black phosphorus (P) (Cmce): calculated and measured properties

Band gap
- calculated, PBE: 0.13 eV
- calculated, G0W0@r2SCAN, by G0W0, as the ionisation rates use it: 0.70 eV
- calculated, HSE06: 0.67 eV
- calculated, r2SCAN: 0.24 eV
- expt.: 0.3 eV (orthorhombic layered black phosphorus, electrical measurements)
- expt.: 0.33 eV (black phosphorus (orthorhombic), 4.4 K, scanning tunneling spectroscopy)

Density
- calculated, r2SCAN: 2.48 g/cm³
- calculated, PBE: 2.41 g/cm³
- expt.: 2.69 g/cm³ (black, orthorhombic, 295 K)
- expt.: 2.699 g/cm³ (black, orthorhombic)
- expt.: 2.7 g/cm³ (black, 293 K)
- expt.: 2.708 g/cm³ (black, 293 K)

Volume
- calculated, PBE: 21.34 Å³/atom
- calculated, r2SCAN: 20.7 Å³/atom
- expt.: 19.03 Å³/atom (293 K, diffraction)